O4PtZn2 in Cmmm, no. 65 / PBE0-1/3 / theoretical E_g 4.73 eV
GeMn2 in P6_3/mmc, no. 194, spin-restricted / r2SCAN / theoretical E_g 0.00 eV
As3Ga5InSb3 in Pmm2, no. 25 / PBEsol / theoretical E_g 0.00 eV
Ag2Ca3Sb4Sn2 in P-3m1, no. 164 / r2SCAN+rVV10 / theoretical E_g 0.00 eV
Cl6InPbSc in P312, no. 149 / HSE06 / theoretical E_g 4.33 eV
Mg2O6PY in R3, no. 146 / TASK / theoretical E_g 6.41 eV
BaCaBi in P4/nmm, on the lattice of BaCaSb / PBEsol / theoretical E_g 0.00 eV
stannite Cu2SiTe4Zn in I-42m, no. 121 / HSE06 / theoretical E_g 1.12 eV [experimental value: band gap = 1.47 eV (tetragonal)]
Ba2InLi6 in P-3m1, no. 164, uniaxial strain ∥ [0001]: -3% / HSE06 / theoretical E_g 0.00 eV
Ti4P5 in I4/m / PBEsol / theoretical E_g 0.00 eV
monoclinic tantalum ditelluride in C2/m, no. 12, at 3 gigapascals / r2SCAN+D3(BJ) / theoretical E_g 0.00 eV [experimental value: TaTe2 (C2/m) at ambient pressure: band gap = 0 eV (metallic, no gap)]
AlGa5P2Sb4 in C2, no. 5, biaxially strained by -2.4% in the (001) plane, cell otherwise fixed / HSE06 / theoretical E_g 1.35 eV
Mg6SnO8 in Fm-3m, +1.5% biaxial strain in the (001) plane, other dimensions held / r2SCAN / theoretical E_g 4.44 eV
C6FeGe2P6 in P-3, no. 147, at the lattice parameters of FePb2C6P6 / HSE06 / theoretical E_g 1.47 eV
Al2AuPd in P-3m1, no. 164 / HSE06 / theoretical E_g 0.00 eV
Ag4MgTi in Cmmm, no. 65, uniaxial strain ∥ [100]: +1.5% / HSE06 / theoretical E_g 0.00 eV
C6H9N3S2 in P21 / HSE12 / theoretical E_g 3.22 eV
cinnabar (mercuric sulfide) in P3_221, no. 154 / HSE06+D3(BJ) / theoretical E_g 2.09 eV [experimental value: band gap = 2.0 eV]
ZrTi3O8 in Pm, +2.4% uniaxial strain along [010], other dimensions held / DD-RSH-CAM / theoretical E_g 5.15 eV
2H-cuprous aluminate, +0.5% (10-10) biaxial strain / HSE06 / theoretical E_g 3.42 eV
CaO3Pd in P6_3mc, no. 186 / GW (G0W0 from r2SCAN) / theoretical E_g 3.38 eV
CdHg2S2Se in Cmc21, at 3 GPa / B3LYP / theoretical E_g 1.21 eV
BaO4Pb3 in Cmmm, no. 65 / HSE06 / theoretical E_g 0.90 eV
SSeW in P-6m2, no. 187, ordered P-6m2 structure with 7% unlike-atom pairs / TASK (remark: doubtful: the gap is so narrow that the bands may be crossed or inverted) / theoretical E_g 0.12 eV [experimental value: SSeW (P3m1): optical gap = 1.89 eV (film, 1 layer, 4 K, reflectance contrast and photoluminescence)]
copper gallium oxide in Pna2_1, no. 33, uniaxial strain ∥ [001]: -1.6% / CAM-B3LYP / theoretical E_g 4.49 eV [experimental value: unstrained CuGaO2 (Pna21): band gap = 1.47 eV (powder, diffuse reflectance absorption edge)]
Cu4P3S4 in P-1, no. 2, -0.8% (001) biaxial strain / LDA / theoretical E_g 1.01 eV
CrO6Sb2 in P4_2/mnm, no. 136 / PBEsol / theoretical E_g 0.00 eV
Cd2CuGaTe4 in Pmn2_1, no. 31 / GW (G0W0 from r2SCAN) / theoretical E_g 1.26 eV
Be2S7Zn5 in R3m, no. 160 / evGW0@r2SCAN / theoretical E_g 4.13 eV
AlGeO5Y in Pbam, no. 55 / HSE06 / theoretical E_g 5.91 eV
AsIn6Sb5 in Pmmm, no. 47 / HSE06 / theoretical E_g 0.00 eV
Ag3Al5IrRu in Cm, no. 8, at the lattice parameters of RuIrCu3Al5 / r2SCAN / theoretical E_g 0.00 eV